Computed values

Task: estimate the GGA-PBE result for Sn₂CSi₅ (space group Cm).
Answer: K0 79 GPa

Task: estimate the GGA-PBEsol result for the rhodium antimonide Rh₂Sb (space group Fm-3m).
Answer: K0 179 GPa

Task: estimate the PET-OMat-S (machine-learned potential) result for InCu2BiSb2 (space group R3m).
Answer: K0 54 GPa

Task: estimate the SevenNet-0 (machine-learned potential) result for the vanadium chromium nitride VCr₇N₈ (space group P3m1) (remark: doubtful).
Answer: K0 268 GPa

Q: What does GGA-PBE give for CuPt-ordered Ga₀.₅Al₀.₅As?
A: The K0 is 64 GPa.

Task: estimate the PBE+D3(BJ) result for GaTe (gallium(II) telluride) (space group P6₃mc).
Answer: K0 27 GPa
Experiment gives GaTe (C2/m) a bulk modulus of 36.1 GPa (high-pressure diffraction).

Task: estimate the GGA-PBE result for Zr₅SiN₈ (space group F-43m) (remark: doubtful).
Answer: K0 210 GPa

Q: What does GGA-PBEsol give for MgO (magnesia) (space group P4₂/mnm) (using the ZnO cell parameters)?
A: The K0 is 118 GPa.
Experiment gives unstrained MgO (periclase, Fm-3m) a bulk modulus of 163 GPa (adiabatic).